Computed values

Ru₂Ga₂Al in I4/mmm by r2SCAN → magnetic moment 0.00 μB/atom
Sr₃Ga₂As₄ in C2/c by r2SCAN → volume 27.1 Å^3/atom
LiMgPt₂ in P6̄m2 by r2SCAN → volume 14.9 Å^3/atom
AsOCl in P21/c by HSE06 → calculated smallest direct gap 3.72 eV
wurtzite BP by PBE0 → volume 11.6 Å^3/atom [lab value: BP (F-43m): volume 11.68 Å³/atom (diffraction)]
VH₂BO₅ in Cc by r2SCAN → volume 8.9 Å^3/atom
LaCuSi in P6₃/mmc by r2SCAN → magnetic moment 0.00 μB/atom
CaAlSi₃ in P3m1, wavelength: 200, thickness: 10 by r2SCAN, for the best-conducting or the mean polarisation (remark: above a zero of ε1 at 1.44 eV that is too damped to count) → energy of the lowest-lying plasmon mode for the most conducting or the mean polarization 15.07 eV
Ca2NiRhH6 in Fm-3m by phonons alone in r2SCAN, at 300 K → electron MFP at 300 K from r²SCAN 53.0 nm
Sr2CoPaO6 in R-3, temperature: 300 by Boltzmann equation in PET-MAD, on a structure that the potential relaxed and DFT didn't → orientationally averaged κ_ph at T = 300 K from the BTE with MLIP force constants 4.02 W/(m K), highest principal lattice thermal conductivity at 300 K from the Peierls–Boltzmann equation with a machine-learned force field 4.05 W/(m K), Boltzmann-transport lattice thermal conductivity κ_l along the poorest-conducting direction at 300 K from a machine-learned force field 3.96 W/(m K), κ_L,max/κ_L,min at 300 K (MLIP, BTE) 1.02, mean lattice contribution to the thermal conductivity at 300 K with all elements monoisotopic (Boltzmann equation, machine-learnt potential) 4.03 W/(m K), mean relative phonon linewidth at 300 K (BTE, machine-learning potential) 2.5 %
Th₂PtGe₂ in P6₃/mmc by r2SCAN → crystallographic density D_x 10.85 g/cm³, formation energy ΔE_cp relative to the most competing phases 27 meV/atom, cohesive energy 6.11 eV atom⁻¹, N(E_F) 0.19 per eV per atom
monoclinic RuP₄ by r2SCAN → static dielectric constant κ 19.8
Li8TeO6 in R-3 by r2SCAN → volume 9.3 Å^3/atom
YbNiGa4 in Cmcm by r2SCAN → volume 16.6 Å^3/atom
tetragonal LaFeAsO by r2SCAN → electron DOS mass 1.12 m_e, m*_e along the lightest axis 0.64 m_e, heaviest principal electron mass 3.44 m_e, CB to CB+1 separation ΔE at the CBM k-point 0.51 eV, hole DOS mass 1.82 m_e, smallest principal effective mass of holes 0.54 m_e
Li₂YbIn in Fm3̄m by r2SCAN → calculated bandgap energy 0.00 eV